Calculations on Cu2Li2MoO4 [C2/m] with DFT-HSE06 (remark: doubtful) yield a theoretical bandgap of 0.3 eV.

With HISS, we obtain for PuSi3 [Pm-3m] (remark: not the ground state) a theoretical bandgap of 0.0 eV.

With DFT (LDA), we obtain for tetragonal CrCa2O4 [I4/mmm] (+3% shear strain between [110] and [001]) a theoretical bandgap of 0.0 eV.

Calculations on orthorhombic SnAg3 (+4.5% shear strain between [010] and [001]) with DFT-HSE06 yield a theoretical bandgap of 0.0 eV. In experiments on unstrained SnAg3 (Pmmn), the band gap is 0 eV (a metal, no gap).

With HSE12, we obtain for SrHfSb2O8 [P-3m1] a theoretical bandgap of 4.6 eV.

Calculations on orthorhombic Sn3AlNiCe [Cmcm] with DFT-r2SCAN yield a theoretical bandgap of 0.0 eV.

With DFT-r2SCAN, we obtain for Ba2Pd6GaAs [R-3m] (-0.5% uniaxial strain along [0001]) a theoretical bandgap of 0.0 eV.

Calculations on hexagonal Ni6Ge2Si [P-62m] with DFT-PBEsol yield a theoretical bandgap of 0.0 eV.

With DFT-r2SCAN, we obtain for orthorhombic GeSiC [Ima2] (at 9 GPa) a theoretical bandgap of 0.0 eV.

Calculations on cubic PbCoMn2 [F-43m] (on the lattice of Mn2CoGe) with DFT-PBEsol yield a theoretical bandgap of 0.0 eV.

With DFT (LDA), we obtain for monoclinic InCsSe3 [Cc] (on the lattice of CsAlSe3) a theoretical bandgap of 1.5 eV.

With HSEsol, we obtain for triclinic AlCd2AgSe4 [P1] (P1 order with 58% unlike pairs) a theoretical bandgap of 0.9 eV.

Calculations on hexagonal ordered GaTe0.5Se0.5 [P6_3mc] (+0.8% biaxial strain in the (0001) plane) with rev-vdW-DF2 yield a theoretical bandgap of 0.3 eV. When GaTe0.5Se0.5 (alloy, monoclinic, C2/m) is measured, the band gap is 1.8 eV (nanostructure, photoluminescence).

Calculations on monoclinic C6H8P2 [P2_1/c] with DD-r²SCANH yield a theoretical bandgap of 2.8 eV.

Calculations on cubic SrCsH3 [Pm-3m] (+2% uniaxial strain along [001]) with DFT-PBEsol yield a theoretical bandgap of 2.5 eV.

Calculations on orthorhombic C6H5I2N [P2_12_12_1] (+2% biaxial strain in the (010) plane) with HSEsol+SOC yield a theoretical bandgap of 3.7 eV.

Calculations on zinc-blende beryllium sulphide [F-43m] (+1.5% biaxial strain in the (111) plane) with DD-RSH-CAM yield a theoretical bandgap of 4.5 eV. When unstrained BeS (F-43m) is measured, the band gap is 5.5 eV.

Calculations on orthorhombic Cu3BaO4 [Cmmm] with DFT-HSE06 (remark: doubtful) yield a theoretical bandgap of 2.6 eV.

With DFT-r2SCAN, we obtain for rhombohedral Ni2PdGe4 [R-3m] a theoretical bandgap of 0.0 eV.

With PBEsol+DMFT, we obtain for monoclinic MnAl2Mg2S6 [C2/m] a theoretical bandgap of 1.9 eV.

With DFT-PBEsol, we obtain for rhombohedral K5HF4 [R-3m] a theoretical bandgap of 3.3 eV.

Calculations on cubic RhPbRbF6 [F-43m] (on the lattice of RbBaRhF6) with GW (G₀W₀@r²SCAN) yield a theoretical bandgap of 3.9 eV.

Calculations on monoclinic Al2ZnMg2 [P2/m] with DFT-PBEsol yield a theoretical bandgap of 0.0 eV.

With DFT-HSE06, we obtain for orthorhombic Sc3SbIn2F14 [Imm2] a theoretical bandgap of 5.0 eV.